HISS predicts that Au2 Cr1 O2 (space group P-3m1, #164) (remark: doubtful: the k-mesh, or the interpolation on it, may be too coarse) has a net magnetic moment μ of 0.60 μB/atom.
PBEsol+SOC predicts that CoCu5 (space group P4/mmm) (on the lattice of CoPt5) has a net magnetic moment μ of 0.31 μB/atom.
HISS predicts that 1T-VSe2 (space group P-3m1) (remark: doubtful: the cells may be in different spin or electronic states, so their differences needn't come from the stated change) has a net magnetic moment μ of 0.43 μB/atom.
optB88-vdW predicts that Mn2 O6 Y1 (space group P-31m, #162) has a net magnetic moment μ of 0.56 μB/atom.
r²SCAN gives Ba2 Cr1 O5 S1 Sb1 (space group I4mm, #107) a net magnetic moment μ of 0.30 μB/atom.
vdW-DF-C09 predicts that rhombohedral lanthanum ferrite (biaxial ε∥ = -2.4%, (0001) plane) has a net magnetic moment μ of 0.64 μB/atom. Experiment gives unstrained LaFeO3 (orthorhombic perovskite, Pnma) a saturation moment per atom of 0.0088 μB (single crystal, in a saturating field, weak ferromagnetic moment of canted antiferromagnet).
PBEsol gives GdNiO3 (gadolinium nickelate) (space group R-3c, #167) a net magnetic moment μ of 1.46 μB/atom. Experiment gives GdNiO3 (Pnma) a saturation moment per atom of 1.5 μB (powder, in a saturating field, 2 K, magnetization to 14 T).
optB88-vdW predicts that Ir2 O8 Ta1 V1 (space group Immm, #71) ((001) plane strained biaxially by +1%, remaining dimensions unchanged) has a net magnetic moment μ of 0.08 μB/atom.
PBEsol+SOC gives Er1 Te2 Tl1 (space group R-3m, #166) (remark: not the ground state) a net magnetic moment μ of 0.63 μB/atom.
r²SCAN predicts that Cd2 Cl1 I5 Mn1 (space group Cm, #8) (-1.5% [100] uniaxial strain) has a net magnetic moment μ of 0.56 μB/atom.
r²SCAN predicts that Co4 Fe1 Mn1 (space group P6/mmm, #191) (uniaxial strain ∥ [0001]: +2.4%, transverse dimensions constant) (remark: doubtful) has a net magnetic moment μ of 0.94 μB/atom.
r²SCAN+rVV10 predicts that Ba1 Co2 Sn2 (space group I4/mmm, #139) has a net magnetic moment μ of 0.59 μB/atom.
HSE06 predicts that Al1 Fe1 Mn1 Pt1 (space group F-43m, #216) (remark: doubtful: the run may have ended in a false, metastable or unconverged electronic or spin state) has a net magnetic moment μ of 1.72 μB/atom.
HSE06 gives monoclinic nickel tungstate ((001) plane strained biaxially by +2%, remaining dimensions unchanged) (remark: not the ground state) a net magnetic moment μ of 0.33 μB/atom.
rMS-RPBEl predicts that CrPd2Ni3P3 (space group Amm2) has a net magnetic moment μ of 0.20 μB/atom.
mTASK gives B2 Fe1 O6 Y1 (space group R-3, #148) (remark: not the ground state) a net magnetic moment μ of 0.50 μB/atom.
MGGAC predicts that Fe2 Mn1 Ti3 (space group P4/mmm, #123) (under 8 GPa pressure) has a net magnetic moment μ of 0.08 μB/atom.
PBEsol predicts that Al1 Co3 Pt2 (space group P2/m, #10) (at the lattice parameters of FeCo3Pt2) has a net magnetic moment μ of 0.67 μB/atom.
LAK gives Cl4 Fe1 Li1 (space group I-4, #82) a net magnetic moment μ of 0.83 μB/atom.
HSE06 predicts that SmNi2P2 (space group Fmmm) (+1% biaxial strain in the (001) plane) has a net magnetic moment μ of 0.00 μB/atom.
OFR2 gives MnO (manganese(II) oxide) (space group P42/mmc, #131) (remark: not the ground state) a net magnetic moment μ of 1.68 μB/atom.
PBEsol+U predicts that PrAuPb (space group P63mc) has a net magnetic moment μ of 0.68 μB/atom.
rev-vdW-DF2 gives Ag1 Co1 P1 (space group F-43m, #216) (at the lattice parameters of RhCoP) a net magnetic moment μ of 0.00 μB/atom.
LDA+U gives ErInCu4 (space group F-43m) (on the lattice of ErAuCu4) a net magnetic moment μ of 0.50 μB/atom.
HSE06 predicts that Al4 Cu1 Ir2 Mo1 (space group P4mm, #99) has a net magnetic moment μ of 0.17 μB/atom.
r²SCAN gives Cu1 Nd2 Pt1 (space group Amm2, #38) a net magnetic moment μ of 1.85 μB/atom.
WC predicts that In1 Mn1 Pd2 (space group Fm-3m, #225) (biaxial ε∥ = -1.5%, (001) plane) has a net magnetic moment μ of 1.05 μB/atom.
WC gives Fe3 Ru1 Sc4 (space group Im-3m, #229) a net magnetic moment μ of 0.31 μB/atom.
r²SCAN gives Co2 Fe3 (space group C2/m, #12) a net magnetic moment μ of 2.40 μB/atom.
r²SCAN+rVV10 predicts that Ba2 F2 Fe1 O2 (space group I4/mmm, #139) (at the lattice parameters of Sr2FeO2F2) has a net magnetic moment μ of 0.53 μB/atom.
LDA predicts that Ba1 Mn2 Sb2 (space group I4/mmm, #139) (uniaxial strain ∥ [100]: +3%, transverse dimensions constant) (remark: not the ground state) has a net magnetic moment μ of 1.36 μB/atom.
r²SCAN+SOC predicts that C1 Ga1 La1 Ti2 (space group P4/mmm, #123) has a net magnetic moment μ of 0.29 μB/atom.